Crystal; Space group; measured; Functional; Result
HfZrO4; I41/a; Hf0.5Zr0.5O2 (orthorhombic Pca2_1 (ferroelectric), Pca21): static permittivity = 32 (film, 10 nm, 300 K, capacitance-electric field measurement); PBEsol; static permittivity 54.8
As₂Ba₂CuNi; P6̄m2, hexagonal; -; rMS-RPBEl; density of states within about 0.2 eV of the Fermi level 0.488 states/eV per atom